{"compound": "Mg16O15N", "space_group": "Im-3m, #229", "method": "SCAN", "calculated widest gap near the Fermi level [eV]": 4.753, "calculated gap between filled and empty levels [eV]": 0.000}
{"compound": "hexagonal Na3Bi", "space_group": "P63/mmc, #194", "system": "neutral bismuth monovacancy, 24 atoms per supercell", "experimental value": "Na3Bi (6-layer polytype, P63/mmc): band gap = 0.07 eV (film, 3 layers, 4.5 K, scanning tunnelling spectroscopy)", "method": "r2SCAN meta-GGA", "calculated widest gap near the Fermi level [eV]": 0.658, "calculated gap between filled and empty levels [eV]": 0.000}
{"compound": "SnPtS2Se2", "space_group": "P2/m, #10", "system": "neutral selenium monovacancy, 24 atoms per supercell", "method": "vdW-DF-cx", "calculated widest gap near the Fermi level [eV]": 0.204, "calculated gap between filled and empty levels [eV]": 0.204}
{"compound": "β-TaNO", "space_group": "P21/c, #14", "system": "niobium substitutional on tantalum, 1 out of 8", "experimental value": "undoped TaNO (P21/c): band gap = 2.4 eV", "method": "DFT (PBE)", "calculated widest gap near the Fermi level [eV]": 1.873, "calculated gap between filled and empty levels [eV]": 1.873}
{"compound": "Ge3Si3N8", "space_group": "C2, #5", "system": "niobium substitutional on germanium (site 1 of 2), 1 out of 6", "method": "DFT (PBE)", "calculated widest gap near the Fermi level [eV]": 2.155, "calculated gap between filled and empty levels [eV]": 0.000}
{"compound": "InGaSSe", "space_group": "P3m1, #156", "method": "r²SCAN+rVV10", "calculated widest gap near the Fermi level [eV]": 0.923, "calculated gap between filled and empty levels [eV]": 0.923}
{"compound": "Hg3SSeBr2", "space_group": "C2, #5", "method": "DFT-LDA", "calculated widest gap near the Fermi level [eV]": 1.449, "calculated gap between filled and empty levels [eV]": 1.449}
{"compound": "Sn2GeSiO8", "space_group": "C2, #5", "method": "PBE+D3(BJ)", "calculated widest gap near the Fermi level [eV]": 2.736, "calculated gap between filled and empty levels [eV]": 2.736}
{"compound": "LiNbO2", "space_group": "P63/mmc", "system": "neutral O vacancy, 32-atom cell", "method": "HSE03", "calculated widest gap near the Fermi level [eV]": 1.573, "calculated gap between filled and empty levels [eV]": 1.573}
{"compound": "IrSb3", "space_group": "Im-3", "system": "Rh substituting for Ir, 1 in 8", "method": "HSEsol", "calculated widest gap near the Fermi level [eV]": 0.570, "calculated gap between filled and empty levels [eV]": 0.570}
{"compound": "RbBe2BO3F2", "space_group": "R32, #155", "experimental value": "optical gap = 8.18 eV (UV absorption edge)", "method": "HSE06@PBE", "calculated widest gap near the Fermi level [eV]": 7.929, "calculated gap between filled and empty levels [eV]": 7.929}
{"compound": "WSSe", "system": "sheet", "method": "PBE0@PBE", "calculated widest gap near the Fermi level [eV]": 3.088, "calculated gap between filled and empty levels [eV]": 3.088}